Task: estimate the BEEF-vdW result for ordered In0.75Ga0.25As (P-4m2) ((110) in-plane biaxial strain of +1.5%) (remark: without LO-TO splitting).
Answer: highest optical phonon frequency at Γ 227 cm-1

Experiment gives S (Fddd) a highest zone-centre phonon of 477 cm⁻¹ (the highest of the modes with A_g symmetry, below 20 K, by vibrational spectroscopy).
Task: estimate the DFT-LDA result for S (C2/m) (remark: without LO-TO splitting).
Answer: highest optical phonon frequency at Γ 730 cm-1

Task: estimate the DFT (PBEsol) result for TaAu (Pmma) (remark: without LO-TO splitting).
Answer: highest optical phonon frequency at Γ 166 cm-1

Task: estimate the r2SCAN meta-GGA result for MgCdIn4O8 (F-43m) (remark: without LO-TO splitting).
Answer: highest optical phonon frequency at Γ 627 cm-1